According to LDA, orthorhombic RbY(TeO3)2 [No. 62] has a calculated bandgap energy of 2.76 eV.

At the LDA level, corundum-type Co4Nb2O9 shows a calculated bandgap energy of 0.00 eV.

When Y3Al5O12 (Ia-3d) is measured, the band gap is 8.0 eV. At the an optimally tuned hybrid with spin-orbit coupling level, Y3Al5O12 garnet (single point on the r2SCAN geometry) shows a calculated bandgap energy of 7.61 eV.

At the r2SCAN+rVV10 level, orthorhombic BaMnF4 [No. 36] shows a calculated bandgap energy of 3.34 eV.

In the lab, CsHoZnTe3 (Cmcm) shows a band gap of 2.12 eV (orthorhombic, approximate). At the r2SCAN0 level, CsHoZnTe3 [Cmcm] (on the r2SCAN+rVV10 structure) (remark: 4f levels left out) shows a calculated bandgap energy of 2.95 eV.

According to HSE06+D3, hexagonal BaV6O11 [No. 194] has a calculated bandgap energy of 1.52 eV.

When SrGa2O4 (phase not stated) is measured, the optical gap is 4.7 eV (optical absorption). According to HSE06+D3, SrGa2O4 [P21/c] has a calculated bandgap energy of 5.03 eV.

As measured, RbCaF3 (Pm-3m) has a band gap of 10.8 eV (perovskite, impurity luminescence excitation spectrum). At the rVV10 level, cubic RbCaF3 [No. 221] shows a calculated bandgap energy of 6.22 eV.

As measured, InSb2Se4Br (C2/m) has a band gap of 1.35 eV (UV-vis diffuse reflectance). At the BLYP level, monoclinic InSb2Se4Br [No. 12] (remark: it relaxed far from the starting structure) shows a calculated bandgap energy of 1.18 eV.

At the HSE06+D3 level, magnetite (Fe3O4) [Fd-3m] (remark: D3 may have made this false) shows a calculated bandgap energy of 0.78 eV.

According to AM05, Cs2CuNbSe4 [Fddd] has a calculated bandgap energy of 1.68 eV.

Experiment gives MgTe (P63mc) a band gap of 3.49 eV (β, wurtzite, direct). At the HSE06 level, wurtzite MgTe (r2SCAN+rVV10 optimized structure) shows a calculated bandgap energy of 3.34 eV.

At the r2SCAN+D4 level, SiI4 [Pa-3] shows a calculated bandgap energy of 3.14 eV.

Experiment gives MoSe2 (P63/mmc) a band gap of 1.1 eV (2H, indirect, bulk). According to r2SCAN with spin-orbit coupling, 2H-MoSe2 (r2SCAN+rVV10 optimized structure) has a calculated bandgap energy of 0.99 eV.

At the G0W0@r2SCAN, plus r2SCAN's shift by spin-orbit coupling level, monoclinic Ba2B6O9(OH)4 [No. 4] (single point on the r2SCAN geometry) shows a calculated bandgap energy of 8.69 eV.

According to HSE06+D3, Sn2P2S6 [Pc] has a calculated bandgap energy of 2.25 eV.